Simulation summary

| crystal | space group | case | theory | remark | result | lab value |
|---|---|---|---|---|---|---|
| B2 CoFe | Pm-3m, no. 221 | - | HSE12s | - | magnetic moment 2.53 μ_B/atom | saturation moment per atom 2.5 μB (ordered CsCl type, 298 K, atomically ordered, approximate value) |
| CoGe4Ni | R-3m, no. 166 | at 2.5 GPa | MACE-MPA-0 (machine-learned potential) | - | cell volume per atom 15.2 Å³/atom | - |
| F6NiSn | R-3, no. 148 | ε_[0001] = -2%, uniaxial | HSE | without LO-TO splitting | top zone-centre optical mode 640 cm^-1 | - |
| Ag2CaGe2 | I4/mmm, no. 139 | ε_[110] = +2%, uniaxial | PET-MAD-S 1.6 (machine-learned potential) | - | cell volume per atom 20.5 Å³/atom | unstrained Ag2CaGe2 (I4/mmm): volume 20.49 Å³/atom (diffraction) |